{"formula": "Zr2WTa4C7", "sg": "#8", "xc": "PET-MAD-S 1.6 (machine-learned potential)", "lowest optical phonon at the zone centre (negative if imaginary) [cm⁻¹]": 58.41}
{"formula": "zincblende ZnS", "sg": "#216", "case": "1.5 GPa", "xc": "PBE", "remark": "without LO-TO splitting", "highest zone-center phonon [cm-1]": 271, "lab value": "ZnS (F-43m) at ambient pressure: highest zone-centre phonon 277 cm⁻¹ (Raman scattering at room temperature)"}
{"formula": "Ru2WTi", "sg": "#123", "case": "ε_biax = -1.5% in the (001) plane", "xc": "r2SCAN", "density of states within about 0.2 eV of the Fermi level [states/eV per atom]": 0.654, "mean Fermi velocity [10⁵ m/s]": 5.001, "mean in-plane stress, positive in tension [GPa]": -5.895}
{"formula": "TaNbO5", "sg": "P21/m", "xc": "PBE", "volume [Å³/atom]": 14.1}
{"formula": "NbLiS3", "sg": "#161", "case": "ε_biax = -4.5% in the (0001) plane", "xc": "PET-MAD-S 1.6 (machine-learned potential)", "volume [Å³/atom]": 18.2}
{"formula": "MoZrN2", "sg": "#12", "xc": "PBEsol", "computed band gap [eV]": 0.00}
{"formula": "W3TaTi4C4", "sg": "#8", "case": "biaxially strained by +3% in the (001) plane, cell otherwise fixed", "xc": "r2SCAN", "mean distance to the nearest neighbour [Å]": 2.131, "shortest distance from C to its first shell of neighbours [Å]": 2.103, "longest distance from C to its first shell of neighbours [Å]": 2.199}
{"formula": "Al2BN3", "sg": "#156", "xc": "mBJ", "computed band gap [eV]": 5.50}
{"formula": "vacancy-ordered double perovskite Cs2PdBr6", "sg": "Fm-3m", "xc": "r2SCAN", "volume [Å³/atom]": 34.7}
{"formula": "B11 AgZr", "sg": "#129", "xc": "r2SCAN", "lowest optical phonon at the zone centre (negative if imaginary) [cm⁻¹]": 124.7}
{"formula": "La2NCl3", "sg": "#72", "case": "ε_biax = +0.5% in the (001) plane", "xc": "HSE06@PBE", "computed smallest direct gap [eV]": 4.747}
{"formula": "D022 Al3Ta", "xc": "PBEsol", "density of states within about 0.2 eV of the Fermi level [states/eV per atom]": 0.158, "mean Fermi velocity [10⁵ m/s]": 3.522, "Drude plasma energy (mean over directions) [eV]": 2.000, "Drude plasma energy (in the basal plane) [eV]": 1.952, "Drude plasma energy (along c) [eV]": 2.094, "resistivity times mean free path, ρλ (mean over directions) [10⁻¹⁶ Ω m²]": 48.02}
{"formula": "V3Se4S2", "case": "2D slab, cell parameters taken from Sn3Se4S2", "xc": "PW91", "magnetic moment [μB/atom]": 0.34}
{"formula": "1T-TiTe2", "sg": "#164", "xc": "vdW-DF2", "density of states within about 0.2 eV of the Fermi level [states/eV per atom]": 0.570, "mean Fermi velocity [10⁵ m/s]": 2.464}
{"formula": "Al2YLuO6", "sg": "#44", "xc": "B3LYP+D3(BJ)-ATM", "computed band gap [eV]": 6.58}
{"formula": "NbBiO4", "sg": "#52", "xc": "PBEsol", "hole mass (harmonic mean over directions) [m_e]": 2.246}